Simulation summary

[hybrid DFT (HSE06)] Cd4P2I3 (Pbca, no. 61): computed band gap = 2.29 eV
[PBE+U] orthoferrite SmFeO3 (Pnma, no. 62): formation energy = -2.74 eV per atom [measured: formation enthalpy -1355 kJ/mol, or -2.809 eV/atom (298.15 K, solid-state electrochemical cells and DSC)]
[r²SCAN, Reuss's bound at 300 K] bixbyite scandia: bulk modulus = 175 GPa [measured: bulk modulus 188 GPa (isothermal)]
[B3LYP] rutile nickel(II) fluoride: formation energy = -2.50 eV per atom [measured: formation enthalpy -159.5 kcal/mol, or -2.306 eV/atom (rutile)]
[HSE06, corrected for spin-orbit coupling] BaSnS2 (P21/c, no. 14): computed band gap = 2.23 eV [measured: band gap 2.4 eV (monoclinic)]
[hybrid DFT (HSE06)] zincospiroffite (Zn2Te3O8): electronic permittivity = 3.71
[hybrid DFT (HSE06)] bixbyite In2O3 (Ia-3): volume = 13.0 Å³ per atom [measured: volume 12.94 Å³/atom (diffraction)]
[hybrid DFT (HSE06)] CdCl2-type nickel(II) iodide, on the r2SCAN+U+rVV10 structure (remark: on the structure from r²SCAN+U+rVV10, of the electrons alone, at long wavelengths): refractive index = 2.35, birefringence = 0.323
[DFT (r2SCAN)] bütschliite K2Ca(CO3)2: isotropic shear modulus = 24.0 GPa, isotropic Young's modulus = 62.6 GPa, isotropic Poisson's ratio = 0.304, elastic constant C11 = 129 GPa, elastic constant C12 = 41.2 GPa, elastic constant C13 = 32.6 GPa
[rev-vdW-DF2] AgAuTe4 (P2/c, no. 13): isotropic shear modulus = 21.4 GPa, isotropic Young's modulus = 53.8 GPa, isotropic Poisson's ratio = 0.257, elastic constant C11 = 62.2 GPa, elastic constant C12 = 29.6 GPa, elastic constant C13 = 22.5 GPa
[OFR2] Fe2MnGa (Fm-3m, no. 225): lattice constant a = 5.617 Å
[revPBE+D3] fct iron platinum: longitudinal speed of sound = 4.94 km/s, transverse speed of sound = 2.74 km/s, Debye temperature = 380 K [measured: FePt (L1_0, P4/mmm): Debye temperature 340 K (correlated Debye model)]
[rev-vdW-DF2] AlB2-type tantalum diboride: formation energy = -0.66 eV per atom [measured: formation enthalpy -209.2 kJ/mol (hexagonal, 298 K)]
[hybrid DFT (HSE06)] full-Heusler Ni2TiIn: lattice constant a = 6.064 Å [measured: a = 6.098 Å (X-ray diffraction)]
[vdW-DF-cx] hcp zirconium: volume = 22.6 Å³ per atom [measured: volume 23.28 Å³/atom (diffraction)]
[RPBE] corundum-type V2O3 (R-3c) (remark: in its own antiferromagnetic order): net magnetic moment = 0.00 μB per atom
[vdW-DF2] L12 Fe3Pt (Pm-3m): spin moment of Fe = 2.78 μB, spin moment of Pt = 0.41 μB [measured: ordered moment 2.7 μB (Cu3Au type, for Fe, 4.2 K, atomically ordered), ordered moment 0.5 μB (ordered fcc, for Pt)]
[rVV10] Ti2AlC MAX phase (P63/mmc, no. 194) (remark: the same as without the splitting, since it is a metal in rVV10): highest phonon at Γ with LO-TO splitting = 627 cm⁻¹
[BLYP] strontium hydroxide (Pnma, no. 62): computed least direct gap = 4.04 eV
[vdW-DF2] CeNi2Al3 (P6/mmm, no. 191): net magnetic moment = 0.00 μB per atom
[OFR2] HoPt2 (Fd-3m): lattice constant a = 7.577 Å [measured: a = 7.586 Å (diffraction)]
[HSE06+D3] delta-Y2S3 (P21/m): computed band gap = 2.27 eV [measured: band gap 2.58 eV (monoclinic)]
[DFT (r2SCAN)] niobium tin carbide MAX phase: isotropic shear modulus = 83.5 GPa, isotropic Young's modulus = 215 GPa, isotropic Poisson's ratio = 0.290, elastic constant C11 = 262 GPa, elastic constant C12 = 104 GPa, elastic constant C13 = 136 GPa [measured: Young's modulus 216 GPa]
[DFT-PBEsol] NaAsS2 (P21/c, no. 14): volume = 22.6 Å³ per atom [measured: volume 23.00 Å³/atom (diffraction)]
[PBE0] eulytine-type BGO: computed least direct gap = 5.76 eV [measured: band gap 4.1 eV (eulytite, 298 K, approximate value)]
[rVV10] NbS2Cl2 (C2/m, no. 12): formation energy = -1.16 eV per atom
[optB86b-vdW] BaPd(IO3)4 (P1, no. 1): formation energy = -0.80 eV per atom
[revPBE] rhombohedral perovskite cesium germanium trichloride (remark: it relaxed far from the starting structure): volume = 43.1 Å³ per atom
[DFT (r2SCAN)] B1 table salt: electronic permittivity = 2.40 [measured: electronic permittivity 2.25 (NaCl structure, square of refractive index)]
[revTPSS] Sc5Ga3 (P63/mcm): net magnetic moment = 0.00 μB per atom
[RPBE] barium orthovanadate (R-3m, no. 166) (remark: the highest of several in any direction): LO phonon at Γ = 888 cm⁻¹
[DFT-PBE] K6Yb3P5S20 (C2/c, no. 15): net magnetic moment = 0.09 μB per atom